Calculated properties

According to r2SCAN, LiPdGe (space group P63/mmc) has a volume of 14.7 Å³/atom.

At the r2SCAN+rVV10 level, ScInSe2 (space group R-3m) shows a volume of 25.0 Å³/atom.

According to r2SCAN, tetragonal Sc5As4Se (space group I4/m) has a volume of 20.5 Å³/atom.

Experiment gives PtTe (P63/mmc) a volume of 19.93 Å³/atom (diffraction). At the PBEsol level, hexagonal PtTe (space group P6_3/mmc) shows a volume of 21.4 Å³/atom.

At the r2SCAN level, orthorhombic tin(II) bromide iodide (space group Pnma) shows a volume of 36.8 Å³/atom.

At the r2SCAN+rVV10 level, Hg3MoO4 (space group C2/c) shows a volume of 18.4 Å³/atom.

According to HSE06, tetragonal Ga4Hg2GeSiP8 (space group P-42m) has a volume of 21.0 Å³/atom.

According to vdW-DF3-opt2, rhombohedral Nb2Ti2C3Cl2 (space group R-3m) has a volume of 13.3 Å³/atom.